Calculated properties

crystal, space group, method, remark, result, experiment
cubic BST 50/50 (BaSrTi2O6), "Fm-3m, no. 225", r2SCAN+D4, -, ΔH_f -3.47 eV atom⁻¹, -
orthorhombic Ba2SiO4, Pnma, r²SCAN, -, unit-cell edge length a 7.551 angstrom; b 5.819 angstrom; c lattice constant 10.277 angstrom, "a = 7.513, b = 5.772, c = 10.225 Å (diffraction, on the paper's own axes)"
matlockite-type SrClF, P4/nmm, DFT-LDA, -, unit-cell edge length a 4.018 angstrom; c lattice constant 6.800 angstrom, "a = 4.126, c = 6.958 Å"
Fe7C3, Pnma, HSE06+D3, perhaps far from converged in the k-mesh, c33 336 GPa; c44 37.7 GPa; c66 81.1 GPa, -
hcp cadmium metal, -, "HSE06+D3, Reuss's bound, as under hydrostatic pressure", -, bulk modulus K 60 GPa, bulk modulus 46.7 GPa (hcp)
MgCr2O4, Cmcm, B3LYP, -, bulk modulus K 192 GPa, "bulk modulus 185.4 GPa (with its pressure derivative fixed at 4, by x-ray diffraction under pressure)"
huntite-type yttrium aluminum borate, -, r²SCAN, -, bulk modulus K 206 GPa, -
NbSbO4, Pna21, r2SCANh, -, optical dielectric constant 5.27, -